First-principles data

ordered Sc₀.₄In₀.₄Al₀.₂N (C2/m), +0.75% [010] uniaxial strain / r2SCAN / mean atomic volume: 11.4 Å³ per atom
Ga3InO6 (Cm) / PBEsol / calculated smallest valence-to-conduction band gap at the same k-point: 1.874 eV [measured: In0.5Ga1.5O3 (alloy, monoclinic beta-Ga2O3 type (dominant), C2/m): band gap = 4.55 eV (film)]
Ge₃Hf₃N₈ (P6̄), -2% isotropic strain within the (0001) plane / r2SCAN / mean atomic volume: 14.2 Å³ per atom
ordered In₀.₅Al₀.₅N (P3m1), +1.5% [0001] uniaxial strain / PBE+D3(BJ) / electron effective mass: 0.12 m₀